Calculated properties

compound & symmetry & case & theory & remark & result & experiment \\
\hline
rhombohedral SnGe & R-3m & biaxial ε∥ = +3%, (0001) plane & GFN1-xTB (tight binding) & - & volume 30 Å³ per atom & - \\
monoclinic W3MoSe7Te & Cm & shear strain of +3.38% between the [001] and [010] directions & optB88-vdW & - & calculated band gap 0.9 eV & - \\
hexagonal CuH (copper(I) hydride) & P6_3mc & biaxial ε∥ = +1%, (10-10) plane & DFT-PBEsol & - & energy relative to the unstrained cell 0.572 meV/atom; mean in-plane stress, positive in tension 1.440 GPa & - \\
ZrTiS6 & - & two-dimensional crystal & LAK & doubtful & electron affinity 5.1 eV & - \\
rhombohedral Mn2Ir4HgGe & R-3m & - & SevenNet-l3i5 (machine-learned potential) & - & shear modulus (Hill average) 32.11 GPa; Young's modulus (Hill average) 89.72 GPa; elastic constant C11 306.8 GPa; elastic constant C12 187.3 GPa; elastic constant C13 76.02 GPa; elastic constant C33 155.0 GPa & - \\
hexagonal BiGaO3 & P6_3/mmc & - & DFT-PBE & - & static dielectric constant 41 & - \\
GeSb2Se4 & - & two-dimensional crystal & HSE06@PBE & doubtful & ionization energy 5.1 eV & - \\
pre-perovskite PTO & I4/m & - & MS2 & - & electron effective mass 1.27 electron masses & - \\
PbSb2O6-type SrSb2O6 & P-31m & -1.2% biaxial strain in the (0001) plane & DFT-PBE & without LO-TO splitting & highest zone-center phonon 638 cm⁻¹ & - \\
orthorhombic Cs2PdAs2 & Cmcm & - & DFT-PBE & - & calculated band gap 0.9 eV & - \\
W4S5Se3 & Cm & +1% uniaxial strain along [001], other dimensions held & GFN1-xTB (tight binding) & - & calculated band gap 1.5 eV & - \\
monoclinic Y2HfGeO7 & Cm & - & DFT-PBEsol & - & volume 15 Å³ per atom & - \\
rhombohedral KTaS3 & R3m & at a pressure of 6 GPa & DFT-PBEsol & - & volume 21 Å³ per atom & - \\
orthorhombic FeNiB2 & Amm2 & - & PW91 & - & magnetic moment 0.2 μB per atom & - \\
monoclinic GaAlO3 & Cm & - & MACE-MPA-0 (machine-learned potential) & - & formation energy -2.6 eV per atom & - \\
gamma-titanium aluminide & - & - & PET-OMAD-S (machine-learned potential) & - & lowest optical phonon at the zone centre (negative if imaginary) 267.6 cm⁻¹ & - \\
hexagonal NaLiBa2Bi2 & P-62m & - & PET-OMat-S (machine-learned potential) & - & formation energy -0.8 eV per atom & - \\
tetragonal Ba2CaWO6 (barium calcium tungstate) & I4/m & biaxial ε∥ = -4.5%, (110) plane & vdW-DF & - & volume 15 Å³ per atom & unstrained Ba2CaWO6 (I4/m): volume 14.81 Å³/atom (diffraction) \\
trigonal Bi6Te5Se & P3m1 & biaxial ε∥ = -2%, (0001) plane & PET-OMAD-S+D3(BJ) (machine-learned potential) & - & energy relative to the unstrained cell 3.359 meV/atom; mean in-plane stress, positive in tension -0.887 GPa & - \\
monoclinic TaWMoSi6 & Cm & - & SevenNet-0 (machine-learned potential) & - & volume 14 Å³ per atom & - \\
orthorhombic AgCuO & Cmme & at a pressure of 10 GPa & PET-OMAD-S (machine-learned potential) & - & lowest optical phonon at the zone centre (negative if imaginary) -88.00 cm⁻¹ & - \\
cubic Cr2Pd3C & P4_332 & - & DFT-PBE & - & magnetic moment 0.0 μB per atom & - \\
monoclinic Pb4SSe2Te & Pm & - & DFT-PBE & - & formation energy -0.4 eV per atom & - \\
GaBNAs & P-6m2 & +2% uniaxial strain along [11-20] & PET-OMAD-S+D3(BJ) (machine-learned potential) & without LO-TO splitting & highest zone-center phonon 895 cm⁻¹ & - \\
monoclinic Sn3GeSe8 & P2/m & - & r²SCAN+D3(BJ) & doubtful: the gap is so narrow that the bands may be inverted & hole mass (harmonic mean over directions) 0.512 m_e & - \\
hexagonal Pd6Ge2Si & P-6 & - & PET-MAD-S 1.6 (machine-learned potential) & - & formation energy -0.6 eV per atom & - \\
monoclinic Ge3Si3N8 & C2 & -3% uniaxial strain parallel to [001] & DFT-PBEsol & - & electron effective mass 0.41 electron masses & - \\
hexagonal Sr6GaN5 & P6_3/mcm & - & r²SCAN+D3(BJ) & - & hole mass (harmonic mean over directions) 2.047 m_e; shear modulus (Hill average) 32.24 GPa; Young's modulus (Hill average) 83.64 GPa; elastic constant C11 127.4 GPa; elastic constant C12 50.93 GPa & - \\
orthorhombic Ni3Pd3Sn2 & Pmm2 & - & DFT-r2SCAN & - & volume 14 Å³ per atom & - \\
cubic Na2LiAlH6 & Fm-3m & +1% uniaxial strain parallel to [110] & DFT-PBEsol & doubtful & electron effective mass 0.53 electron masses & - \\
smithsonite (ZnCO3) & R-3c & - & WC & - & calculated smallest direct gap 4.747 eV & - \\
rhombohedral HgZnSSe & R3m & - & PBEsol0 & - & calculated band gap 1.2 eV & - \\